Computed values

At the r2SCAN level, La5Ge3 (space group P63/mcm) shows a mean atomic volume of 30.7 Å^3/atom.
Experiment gives LaAuSb2 (P4/nmm) a volume of 25.66 Å³/atom (diffraction). According to PBE+D3, LaAuSb2 (space group P4/nmm) has a mean atomic volume of 25.4 Å^3/atom.